## normal spinel cobalt gallate, neutral vacant gallium site, supercell size: 28 atoms
revPBE results
remark: doubtful
total magnetic moment per cell: 0.013 μ_B
maximum local spin moment: 2.831 μ_B

## tantalum digermanide (TaGe2) (#180), (0001)-oriented surface, d_slab = 4.5 Å
r2SCAN results
electronic density of states near the Fermi level (within about 0.2 eV): 0.577 states/eV per atom

## Mo3SnTe8 (Pm), sheet, 1 layer
PBE+D3(BJ) results
calculated energy band gap: 0.00 eV

## alpha-gallium(III) nitride
PET-OMAD-S (machine-learned potential) results
cell volume per atom: 11.4 Å3/atom
experiment: volume = 11.52 Å³/atom (diffraction)

## ordered W0.5Mo0.5 (#65), neutral vacant tungsten site, supercell size: 32 atoms
PBE results
avg. 1NN radial relaxation around the defect (+ outward, − inward): -0.021 Å
largest displacement of a host atom: 0.028 Å

## Janus SnSSe
LDA results
calculated energy band gap: 0.57 eV
experiment: SnSSe (alloy, P-3m1): band gap = 1.59 eV (nanostructure, diffuse reflectance)

## manganese phosphide (MnP) (#62), (100)-oriented surface, d_slab = 10.3 Å
RPBE results
work function φ: 4.69 eV

## InGaSe2 (P3m1), sheet, 2 layers
optB86b-vdW results
remark: doubtful
E_vac − E_CBM: 4.88 eV

## ordered InAs0.4Sb0.6(100) surface (#119), d_slab = 9.2 Å
LAK results
remark: doubtful: it includes the strain energy of another functional's geometry
γ_surf: 0.46 J/m²

## chalcopyrite CuInS2 (I-42d), (110) surface, 9.7 Å film
PBEsol results
γ_surf: 0.50 J/m²

## ferruccite (sodium fluoroborate), (001)-oriented surface, d_slab = 10.4 Å
PBEsol results
E_vac − E_CBM: 1.36 eV

## ordered Al1.5In0.5PO5 (#1)
SevenNet-l3i5+D3(BJ) (machine-learned potential) results
bulk elastic modulus: 105 GPa

## ordered InSe0.5S0.5 (#187), neutral sulfur-on-indium antisite (next to 1 In and 3 S), biaxially strained by +0.8% in the (0001) plane, cell of 32 atoms
PBE+D3(BJ) results
avg. 1NN radial relaxation around the defect (+ outward, − inward): 0.029 Å
largest displacement of a host atom: 0.635 Å

## magnesium phosphide (Mg3P2) (#224)
PBEsol results
n_e − n_o: 0.000

## ordered Sn0.1Si0.4Ge0.5 (#160), neutral vacant germanium site (site 4 of 5), 30-site supercell, all Δμ = 0 relative to the elemental phases
LDA results
energy of formation: 2.70 eV

## B20 cobalt monosilicide(001) surface (#198), d_slab = 8.8 Å
PBEsol results
γ_surf: 2.26 J/m²

## ordered GaSe0.5S0.5 (#156), nanosheet, thickness 1 layer
HSE06@PBE results
calculated smallest valence-to-conduction band gap at the same k-point: 3.200 eV

## chalcopyrite ZGP (#122)
LDA results
heat of formation: -0.23 eV atom⁻¹
experiment: formation enthalpy = -96.7 kJ/mol, or -0.251 eV/atom

## FePO3 (R3m), neutral P vacancy, 40-atom cell
LDA results
total magnetic moment per cell: 3 μ_B
maximum local spin moment: 3.921 μ_B

## YSc2N3 (#71)
r2SCAN results
remark: doubtful
electron effective mass: 0.23 m_e

## Th2Ag (I4/mcm), (101) surface, 6.8 Å film
PBEsol results
electronic density of states near the Fermi level (within about 0.2 eV): 1.514 states/eV per atom

## Al5BN6 (#146)
r2SCAN results
lattice parameter a: 5.234 Å
length of lattice vector c: 14.52 Å

## Ge2SiP3 (Cm)
SevenNet-l3i5+D3(BJ) (machine-learned potential) results
minimum optical phonon frequency ω_min at the Γ point (imaginary modes negative): 52.97 cm-1

## WMo2Si6 (C222)
PET-OMat-S+D3(BJ) (machine-learned potential) results
bulk elastic modulus: 223 GPa

## Al2CoCu(110) surface (#123), d_slab = 4.0 Å
PBE results
work function φ: 4.66 eV

## SrAl2Si2(11-20) surface (#164), d_slab = 12.5 Å
PBEsol results
average nearest-neighbor distance ⟨d_NN⟩: 2.611 Å
extent of the slab's atomic coordinates along the surface normal: 10.69 Å
shortest interatomic contact: 2.438 Å

## SnSiO4 (C2221)
SevenNet-0 (machine-learned potential) results
Hill-averaged shear modulus G_H: 17.30 GPa
VRH-averaged elastic modulus E: 30.28 GPa
ω_max(Γ) of the simulation cell: 1011 cm-1
Voigt-Reuss-Hill Poisson ratio ν_VRH: -0.125
longitudinal wave speed c_L in a polycrystal: 3.082 km/s
transverse elastic wave velocity in the polycrystal: 2.297 km/s

## AlBP2 (#12)
PET-OMAD-S (machine-learned potential) results
cell volume per atom: 15.5 Å3/atom

## CsKH2F4 (I422)
PBE results
hole effective mass (harmonic mean over directions): 2.328 m_e

## Ge2BiSbTe5 (Cm), (010) surface, 12.1 Å film
PBEsol results
average nearest-neighbor distance ⟨d_NN⟩: 2.809 Å
extent of the slab's atomic coordinates along the surface normal: 9.815 Å
shortest interatomic contact: 2.744 Å

## Ag3Ge (#187)
LDA results
lattice parameter a: 2.860 Å
length of lattice vector c: 9.216 Å
crystallographic density D_x: 10.08 g cm⁻³
average nearest-neighbor distance ⟨d_NN⟩: 2.833 Å
shortest interatomic contact: 2.832 Å

## Sc2O3 (R-3c), (0001) surface, 9.4 Å film
PBE results
remark: doubtful: it includes the strain energy of another functional's geometry
γ_surf: 1.36 J/m²